First-principles data

FePt2Zn [P4/mmm] by DFT-PBEsol => C12 105.6 GPa, C13 180.2 GPa, C33 279.4 GPa, C44 108.1 GPa, max. atomic spin moment ms 2.960 μ_B, polycrystalline Poisson's ratio ν (Hill average) 0.320
CoPt₂Cu [P4/mmm, #123] by DFT (r2SCAN) => C12 114.3 GPa, C13 172.9 GPa, C33 272.4 GPa, C44 108.7 GPa, max. atomic spin moment ms 2.187 μ_B, polycrystalline Poisson's ratio ν (Hill average) 0.323
L12-ordered CoPt₃ by DFT-PBEsol => C12 215.6 GPa, C44 130.8 GPa, max. atomic spin moment ms 1.905 μ_B, polycrystalline Poisson's ratio ν (Hill average) 0.325, vL (polycrystal) 4.620 km/s, transverse acoustic velocity vT in polycrystalline form 2.350 km/s [experimental value: C44 = 102 GPa (L12 ordered (Cu3Au type), single crystal, 300 K, inelastic neutron scattering), ordered moment = 1.64 μB (L1_2 ordered, for Co, bulk, chemically ordered, polarized neutron scattering)]
Fe₂Mn [P-3m1, #164] by DFT (LDA) => C12 168.4 GPa, C13 143.2 GPa, C33 491.8 GPa, C44 79.74 GPa, max. atomic spin moment ms 1.861 μ_B, spin-orbit-induced magnetic anisotropy energy (positive for an easy axis) 0.012 meV atom⁻¹
VCo2Pt [P4/mmm] by DFT (r2SCAN) (remark: doubtful) => C12 144.4 GPa, C13 133.9 GPa, C33 267.5 GPa, C44 169.5 GPa, max. atomic spin moment ms 1.660 μ_B, polycrystalline Poisson's ratio ν (Hill average) 0.226
NbRu₂Fe [P4/mmm, #123] by rVV10 => C12 187.6 GPa, C13 154.8 GPa, C33 319.1 GPa, C44 90.08 GPa, max. atomic spin moment ms 3.121 μ_B, spin-orbit-induced magnetic anisotropy energy (positive for an easy axis) -0.088 meV atom⁻¹
CrAu₃ [Pm-3m, #221] by DFT-PBEsol => C12 148.2 GPa, C44 38.68 GPa, max. atomic spin moment ms 3.684 μ_B, spin-orbit-induced magnetic anisotropy energy (positive for an easy axis) 0.000 meV atom⁻¹, uniaxial magnetocrystalline anisotropy constant Ku (positive for easy axis) 0.000 MJ/m³, local orbital moment on the most magnetic species -0.032 μ_B
IrCu [Pm-3m, #221] by DFT (r2SCAN) => C12 245.0 GPa, C44 179.8 GPa, max. atomic spin moment ms 0.754 μ_B, polycrystalline Poisson's ratio ν (Hill average) 0.358